Computed values

Crystal & Space group & System & Theory & Remark & Result & measured \\
\hline
Cu1 La3 Se7 Sn1 & P6$_{3}$ & +1% (0001) biaxial strain & DFT-PBEsol & - & mean atomic volume 25.7 Å3/atom & - \\
Cu2 O5 Sr3 & Cmmm & - & DFT-r2SCAN & - & mass density 5.654 g/cm^3; average nearest-neighbour interatomic distance 2.131 angstrom; lattice parameter a 3.975 angstrom; b lattice parameter 20.60 angstrom; length of lattice vector c 3.371 angstrom; average of the 4 shortest interatomic distances from the Cu site 1.970 angstrom & - \\
C1 Hf2 Zn1 & Cmcm & - & PET-OMAD-S (machine-learned potential) & - & K$_{0}$ 137 GPa & - \\
Pb5 S1 Se2 Te2 & R3m & - & TM & doubtful: it includes the strain energy of another functional's geometry & E$_{f}$ -0.49 eV atom⁻¹ & - \\
La1 Lu1 Sc2 Se6 & P3m1 & -3% [1-100] uniaxial strain & DFT-PBEsol & - & mean atomic volume 24.8 Å3/atom & - \\
Co1 Ru2 Ta1 & Pmm2 & - & SevenNet-l3i5 (machine-learned potential) & - & E$_{f}$ -0.22 eV atom⁻¹ & - \\
Ga1 In1 Lu4 N2 & P-6m2 & constrained to the Y$_{4}$InGaN$_{2}$ lattice & DFT-r2SCAN & - & average DOS within approximately ±0.2 eV of the Fermi level 0.468 states/eV per atom; G$_{VRH}$ 52.59 GPa; E$_{Hill}$ 125.6 GPa; elastic tensor component C$_{11}$ 138.5 GPa; elastic tensor component C$_{12}$ 34.49 GPa; elastic tensor component C$_{13}$ 34.04 GPa & - \\
K2BaMnV2O8 & P-3m1 & +2% biaxial strain in the (11-20) plane & DFT-r2SCAN & - & lattice parameter a 5.762 angstrom; length of lattice vector c 7.505 angstrom; mass density 3.916 g/cm^3; average nearest-neighbour interatomic distance 1.960 angstrom; distance from vanadium to the closest atom in its first coordination shell 1.686 angstrom; d$_{max}$ from V to its first coordination shell 1.737 angstrom & unstrained K2BaMnV2O8 (P-3m1): a = 5.734, c = 7.386 Å (293 K, diffraction) \\